DFT results

compound & symmetry & method & remark & formation energy [eV per atom] & experiment \\
\hline
tantalum trichloride & No. 12 & GGA-PBEsol & - & -1.27 & TaCl3 (phase not stated): formation enthalpy -540 kJ/mol, or -1.4 eV/atom \\
LiCa3OsO6 & R-3c & BLYP & - & -2.43 & - \\
rock-salt magnesium sulfide & - & revPBE+D3 & - & -1.63 & formation enthalpy -345 kJ/mol (298 K, thermochemical tables) \\
weissbergite (thallium antimony sulfide) & - & PBE+D3 & - & -0.37 & - \\
B2 PdAl & Pm-3m & r2SCAN+rVV10 & - & -0.89 & PdAl (phase not stated): formation enthalpy -185 kJ/mol \\
LuCo$_{3}$ & No. 166 & MS2 & - & -0.14 & - \\
Ni2TiSn & Fm-3m & MACE-MPA-0 (a learned potential that was trained on PBE), at its own relaxed structure and not DFT's & - & -0.43 & formation enthalpy -187 kJ/mol (298 K, direct reaction calorimetry) \\
TbIG (terbium iron garnet) & - & BEEF-vdW & - & -2.23 & - \\
B2 ScPt & Pm-3m & r²SCAN & - & -1.30 & formation enthalpy -209.6 kJ/mol \\
alpha-tungsten hexachloride & - & r²SCAN & - & -1.05 & formation enthalpy -602.5 kJ/mol (298 K) \\
Ba$_{2}$HgS$_{5}$ & No. 62 & HSE06, corrected for spin-orbit coupling & - & -1.30 & - \\
titanite-type CaSi$_{2}$O$_{5}$ & No. 15 & r2SCAN0 & - & -3.18 & CaSi2O5 (P-1): formation enthalpy -2483 kJ/mol, or -3.217 eV per atom (by high-temperature oxide melt calorimetry) \\
Eu2ZnGe2OS6 & P-421m & vdW-DF-cx & - & -1.30 & - \\
Rb2Zn3(SeO3)4 & P21/c & HSE & - & -1.26 & - \\
Pb$_{2}$MnO$_{4}$ & No. 114 & HSE & - & -1.34 & - \\
Zn$_{2}$In$_{2}$S$_{5}$ & No. 160 & r2SCAN+D4 & - & -0.79 & - \\
titanium dibromide & No. 164 & MS2 & - & -1.31 & formation enthalpy -96.9 kcal/mol (298 K) \\
ScCo$_{2}$ & No. 227 & vdW-DF-cx & - & -0.37 & formation enthalpy -97.5 kJ/mol, or -0.337 eV per atom (give or take 0.022, by direct synthesis calorimetry) \\
BIBO (bismuth triborate) & - & vdW-DF3-opt2 & - & -2.28 & - \\
Sm$_{2}$Ti$_{2}$O$_{5}$S$_{2}$ & No. 139 & LAK & - & -3.18 & - \\
LiCrGe$_{2}$O$_{6}$ & No. 14 & MS2 & - & -1.99 & - \\
nickel orthovanadate & No. 64 & revPBE+D3 & D3 may have made this false & -1.47 & - \\
Ca$_{4}$Al$_{6}$WO$_{16}$ & No. 217 & r2SCAN+rVV10, corrected for spin-orbit coupling & - & -3.19 & - \\
Ba$_{5}$In$_{4}$Te$_{4}$S$_{7}$ & No. 44 & r2SCAN+rVV10, corrected for spin-orbit coupling & - & -1.57 & - \\